PdSeS [No. 14], As_S center, on 1 of 8 sublattice sites
functional: DFT-r2SCAN
theoretical gap between filled and empty levels: 0.000 eV

ordered Hf0.75Zr0.25Se2 [No. 164], v_Hf[0] center (site 2 of 2), 36-site supercell
functional: PBE+D3(BJ)
remark: doubtful: the moment doesn't fit the electron count, so bands are partly filled on this k-mesh
theoretical gap between filled and empty levels: 0.000 eV

α-Al2S3 [P61], As substituting for S (site 2 of 3), 1 in 18
functional: HSE06@PBE
theoretical gap between filled and empty levels: 1.485 eV
net spin moment of the cell: 1 μB
largest spin moment on one atom: 0.246 μB

CuPt-ordered In0.5Ga0.5As [No. 160], v_In[0] center, 28-site supercell
functional: DFT-PBEsol
theoretical gap between filled and empty levels: 0.000 eV

zinc-blende InSb [F-43m], Ge substituting for Sb, 1 in 16
functional: r²SCAN+rVV10
theoretical gap between filled and empty levels: 0.000 eV

C [No. 166], Li_i[0] center, 36-site supercell
functional: DFT-PBE
theoretical gap between filled and empty levels: 0.000 eV

AlGa4InN6 [No. 156], Ga_i[0] center, 36-site supercell
functional: PBE0@PBE
theoretical gap between filled and empty levels: 1.372 eV
net spin moment of the cell: 1 μB
largest spin moment on one atom: 0.129 μB

Zn6S2Se3Te [P3m1], As substituting for Se (site 1 of 3), 1 in 9
functional: B3LYP
theoretical gap between filled and empty levels: 0.000 eV

In2Ga2As3Sb [R3m]
functional: DFT-PBEsol
theoretical gap between filled and empty levels: 0.000 eV

Al4PAs2Sb [No. 6], As_i[0] center, 32-site supercell
functional: PBEsol+D3
remark: doubtful: the moment doesn't fit the electron count, so bands are partly filled on this k-mesh
theoretical gap between filled and empty levels: 0.000 eV

Sn2Cd2AsP3 [No. 5], As_Cd[0] center, 32-site supercell
functional: DFT-HSE06
remark: doubtful: the step to a band edge, which was taken from another method's bands, may not hold here
theoretical gap between filled and empty levels: 0.000 eV

AlTlPAs [No. 156], Sn_As center (next to 1 Al and 3 Tl), 25% Sn doping
functional: rSCAN
theoretical gap between filled and empty levels: 0.000 eV

wurtzite CdSe, Sb_Se center, 25% Sb doping
functional: DFT (LDA)
theoretical gap between filled and empty levels: 0.000 eV

GeSb2Te4 [No. 160], In_Ge center, on 1 of 4 sublattice sites
functional: SCAN
theoretical gap between filled and empty levels: 0.000 eV

ordered In0.25Ga0.75N [No. 156], O_N center (site 4 of 4), 6.25% O doping
functional: DFT-PBE
theoretical gap between filled and empty levels: 0.000 eV
theoretical widest gap near the Fermi level: 0.215 eV
measured: In0.25Ga0.75N (alloy, wurtzite, P63mc): band gap 2.71 eV (film, spectroscopic ellipsometry)

trigonal Te [No. 152]
functional: PBEsol+D3
theoretical gap between filled and empty levels: 0.141 eV